Calculated properties

Compound	Space group	Case	Functional	Remark	Highest-frequency Γ mode without LO–TO splitting [cm^-1]	measured
ordered In₀.₅Ga₀.₅N	P3m1, no. 156	-4.5% uniaxial strain along [1-100], other dimensions held	GFN1-xTB (tight binding)	without LO-TO splitting	494	-
matlockite-type BaFCl	-	-	PBE	without LO-TO splitting	272	-
fluorite-type mercury(II) fluoride	-	at 2.5 GPa	PBE+D3(BJ)	without LO-TO splitting	247	-
InLi₃	Fm3̄m, no. 225	-	revPBE	without LO-TO splitting	358	-
K₃Ba	Fm3̄m, no. 225	-	PW91	without LO-TO splitting	79	-
rock-salt titanium monocarbide	-	-0.75% biaxial strain in the (001) plane	PBE	without LO-TO splitting	534	-
PbMn	Pm3̄m, no. 221	-	PBEsol	without LO-TO splitting	124	-
InGa2AlS6	R3	-	MACE-MPA-0 (machine-learned potential)	without LO-TO splitting	341	-
ordered Al₀.₂₅Ga₀.₇₅P	P4̄3m, no. 215	-1.5% biaxial strain in the (001) plane	GFN1-xTB (tight binding)	without LO-TO splitting	375	-
half-Heusler TaFeSb	F-43m	-1.5% uniaxial strain along [110]	PBE	without LO-TO splitting	275	-
ordered Sn₀.₂₅Si₀.₇₅	P3m1, no. 156	on the lattice of GeSi3	GFN1-xTB (tight binding)	without LO-TO splitting	502	-
PtS2	P-3m1	-	optB88-vdW	without LO-TO splitting	337	PtS2 (P-3m1): highest zone-centre phonon 343 cm⁻¹ (film, Raman)
BiSn	I4̄m2, no. 119	+3.6% biaxial strain in the (100) plane, other dimensions held	PBEsol	without LO-TO splitting	76	-
OsTi	Pm3̄m, no. 221	on the lattice of HfOs	PBE	without LO-TO splitting	132	-
HfNbC2	P4/mmm	-1.6% biaxial strain in the (100) plane	PET-MAD-S 1.6 (machine-learned potential)	without LO-TO splitting	657	-
cubic tin monotelluride	-	-1% biaxial strain in the (110) plane	PET-MAD-S 1.6 (machine-learned potential)	without LO-TO splitting	30	unstrained SnTe (rock salt, Fm-3m): zone-centre TO phonon 3.2 meV (4 K)